Calculated properties

Calculations on monoclinic Si2GeO6 in C2 ((001) in-plane biaxial strain of +1.5%) with DFT-PBE yield a volume of 14.0 Å^3/atom.
Calculations on W2MoO9 in P4/mmm with DFT-PBEsol yield a volume of 13.8 Å^3/atom.
Calculations on tetragonal Sn4C3Ge in P-4m2 with DFT-r2SCAN yield a volume of 18.8 Å^3/atom.
Calculations on monoclinic ordered Ga0.2In0.8As in Cm with DFT-PBEsol yield a volume of 27.1 Å^3/atom.
With DFT-PBEsol, we obtain for MoTaCSi in R3m a volume of 13.3 Å^3/atom.
Calculations on Sc2AlN3 in P-3m1 (+0.8% uniaxial strain along [0001]) with DFT-r2SCAN yield a volume of 10.4 Å^3/atom.
Calculations on orthorhombic AlB2N3 in Cmc2_1 (at a pressure of 8 GPa) with PET-MAD-S 1.6 (machine-learned potential) yield a volume of 7.0 Å^3/atom.
Calculations on hexagonal Ti2V in P-6m2 with DFT-PBEsol yield a volume of 15.3 Å^3/atom.
Calculations on wurtzite gallium(III) antimonide (at a pressure of 1 GPa) with PET-MAD-S 1.6 (machine-learned potential) yield a volume of 28.4 Å^3/atom.
Calculations on SrGaSO2 in P4/mmm with DFT-PBE yield a volume of 16.0 Å^3/atom.
Calculations on NbN in Fm-3m with SevenNet-0 (machine-learned potential) yield a volume of 11.0 Å^3/atom. When it is measured, the volume is 10.57 Å³/atom (diffraction).
Calculations on monoclinic ZnCdSi2O6 in Cm ((010) in-plane biaxial strain of +1.5%) with DFT-PBEsol yield a volume of 9.8 Å^3/atom.
Calculations on cubic Cs2AgYCl6 in Fm-3m ((001) in-plane biaxial strain of +2%) with SevenNet-l3i5 (machine-learned potential) yield a volume of 32.6 Å^3/atom.
With MACE-MPA-0 (machine-learned potential), we obtain for GeSnO3 in Amm2 a volume of 13.9 Å^3/atom.
With DFT-PBEsol, we obtain for tetragonal Fe2Co3Ni3 in P4mm a volume of 10.6 Å^3/atom.
With DFT-PBEsol, we obtain for B2 PtTi in Pm-3m a volume of 15.5 Å^3/atom. In the lab, it shows a volume of 16.26 Å³/atom (diffraction).
With DFT-PBE, we obtain for monoclinic hafnium disulphide in P2_1/c a volume of 20.3 Å^3/atom.
Calculations on IrPd2Ni5Si8 in Pm with DFT-PBE yield a volume of 13.3 Å^3/atom.
Calculations on orthorhombic ordered PtSn0.5Si0.5 in Pmc2_1 with PET-OMAD-S (machine-learned potential) yield a volume of 17.4 Å^3/atom.
With DFT-PBEsol, we obtain for rhombohedral Al8AsP3Sb4 in R3m (at a pressure of 1.5 GPa) a volume of 24.4 Å^3/atom.
Calculations on ScF3 in R-3c with DFT-PBE yield a volume of 16.8 Å^3/atom. When ScF3 (Pm-3m) is measured, the volume is 16.15 Å³/atom (300 K, diffraction).
With DFT-PBEsol, we obtain for tetragonal Ba2PbHfO6 in P4/mmm a volume of 15.0 Å^3/atom.
Calculations on monoclinic ordered PdSi0.5Ge0.5 in P2_1 (-2% uniaxial deformation along [010]) with DFT-r2SCAN (remark: doubtful: it relaxed to a cell whose proportions differ from the given one's by over 8%) yield a volume of 16.1 Å^3/atom.
Calculations on NaOH in P4/nmm with DFT (LDA) (remark: doubtful: it relaxed to a cell whose proportions differ from the given one's by over 8%) yield a volume of 9.0 Å^3/atom. As measured, NaOH (P21/m) has a volume of 10.98 Å³/atom (diffraction).
With PET-OMat-S (machine-learned potential), we obtain for SnSi4C5 in P3m1 a volume of 11.6 Å^3/atom.
Calculations on Zr5AuSn3 in P63/mcm with SevenNet-l3i5 (machine-learned potential) yield a volume of 22.2 Å^3/atom.
With rev-vdW-DF2, we obtain for tetragonal CoSbO3 in P4mm a volume of 12.6 Å^3/atom.
Calculations on trigonal CdMgSSe in P3m1 ((0001) in-plane biaxial strain of +1.5%) with revTPSS yield a volume of 26.5 Å^3/atom.
Calculations on rhombohedral IrNi2Cu2 in R-3m with PET-OMat-S (machine-learned potential) yield a volume of 12.2 Å^3/atom.
Calculations on orthorhombic ZrTa3C4 in Pmmm with optB88-vdW yield a volume of 11.5 Å^3/atom.
Calculations on monoclinic MoCrSi2S2 in P2/m with DFT-PBEsol (remark: not the ground state) yield a volume of 16.2 Å^3/atom.
Calculations on tetragonal ordered Mg0.75Zn0.25O in P4/mmm with revPBE+D3(BJ) yield a volume of 9.5 Å^3/atom.